Rh₃Ru (Pmmm, orthorhombic) was studied in TM, where its volume per atom equals 13.7 Å^3/atom.
Within rVV10, Ga₂ZnPdSr (I-4m2, tetragonal) is found to have a volume per atom of 21.3 Å^3/atom.
MgY2SiO6 (R-3) was studied in PBEsol, where its volume per atom equals 10.2 Å^3/atom.
Within r2SCAN, In2GaAsSb2 (P3m1) (+0.75% biaxial strain in the (0001) plane) is found to have a volume per atom of 31.2 Å^3/atom.
Measurements on BiF3 (Fm-3m) find a volume of 12.10 Å³/atom (295 K, diffraction). BiF₃ (Cmcm, orthorhombic) was studied in MS2, where its volume per atom equals 13.7 Å^3/atom.
Ru₂LaGeP (I4mm, tetragonal) ((001) biaxial strain, ε = +2%) was studied in r2SCAN+D3(BJ)-ATM, where its volume per atom equals 18.1 Å^3/atom.
In the lab, VNi2 (Immm) shows a volume of 11.57 Å³/atom (diffraction). VNi2 (I4/mmm) was studied in SG4, where its volume per atom equals 11.2 Å^3/atom.
Within MACE-MPA-0 (machine-learned potential), Hg₂PCl₂ (C2/m, monoclinic) is found to have a volume per atom of 25.7 Å^3/atom.
Measurements on S (Fddd) find a volume of 25.32 Å³/atom (diffraction). S (C2/m, monoclinic) was studied in PET-MAD-S 1.6+D3(BJ) (machine-learned potential), where its volume per atom equals 24.1 Å^3/atom.
Within HSE06+D3(BJ), InSbSe3 (P21/m) is found to have a volume per atom of 25.0 Å^3/atom.
Within r2SCAN+SOC, Cu₂WTi₃ (P4/mmm, tetragonal) is found to have a volume per atom of 14.9 Å^3/atom.
Within r2SCAN, AlIn₃N₃P (P3m1, trigonal) is found to have a volume per atom of 16.4 Å^3/atom.
Measurements on unstrained BP (F-43m) find a volume of 11.68 Å³/atom (diffraction). wurtzite BP (uniaxial strain ε = -0.8% along [0001]) was studied in GFN1-xTB (tight binding), where its volume per atom equals 11.9 Å^3/atom.
Al₂KF₇ (Cmmm, orthorhombic) was studied in SevenNet-0+D3(BJ) (machine-learned potential), where its volume per atom equals 11.2 Å^3/atom.
PbS₂ (Pbcn, orthorhombic) was studied in r2SCAN, where its volume per atom equals 27.1 Å^3/atom.
Within PET-OMat-S (machine-learned potential), Al₂InNAs₂ (P3m1, trigonal) ((0001) biaxial strain, ε = -0.5%) is found to have a volume per atom of 20.6 Å^3/atom.
Within r2SCAN, SiC3N4 (Pm) is found to have a volume per atom of 7.4 Å^3/atom.
In the lab, unstrained ZnS (16-layer polytype, P63mc) shows a volume of 19.78 Å³/atom (diffraction). Within PBEsol, ZnS (P3m1, trigonal) ((11-20) biaxial strain, ε = +2%) is found to have a volume per atom of 19.7 Å^3/atom.
GaInMg₂Ag₄ (P4/mmm, tetragonal) was studied in HSE06, where its volume per atom equals 18.2 Å^3/atom.
MgTi2C (R3m) was studied in HSE12, where its volume per atom equals 15.2 Å^3/atom.
Within MS0, GaRhRuTa (F-43m, cubic) is found to have a volume per atom of 14.6 Å^3/atom.
ordered Hf₀.₅Ti₀.₅O₂ (I4₁/amd, tetragonal) was studied in r2SCAN, where its volume per atom equals 12.1 Å^3/atom.
ordered CdSe₀.₆Te₀.₄ (R3m, rhombohedral) was studied in HSE06, where its volume per atom equals 31.4 Å^3/atom.
Hf8Fe3Ni (P422) was studied in LDA, where its volume per atom equals 16.9 Å^3/atom.